Crystal	Symmetry	Case	observed	Theory	Calculated band gap [eV]
Ga3BP4	Amm2	-	-	HISS	1.92
YNbP2	R-3m	-	-	PBEsol	0.00
Pt3Cu2Ge	Cmmm	-	-	vdW-DF3-opt2	0.00
Al5C3N	P63mc	+1.5% biaxial strain in the (10-10) plane	unstrained Al5C3N (alloy, P63/mmc): band gap = 2.2 eV	HSE12s	1.44
NaAlP2S6	C2	-	-	DD-r2SCANH	4.43
LaCu3	R-3m	on the lattice of SrCu3	-	r²SCAN	0.00
CsAlTe2	C2	on the lattice of CsGaTe2	-	PBEsol	2.18
SnSi4Ge2C	Cm	-4.5% biaxial strain in the (001) plane	-	GFN1-xTB (tight binding)	0.00
Pt3Au2	P-3m1	-	-	r2SCAN+SOC	0.00
Hf2ZrTi3N6	C2/m	+1.6% uniaxial strain along [100], other dimensions held	-	HSE06	0.00
NbMo5Ir2	P-4m2	-	-	rVV10	0.00
AgCuMgSiTe4	I-4	on the lattice of AgCuCdSiTe4	-	HSEsol	1.54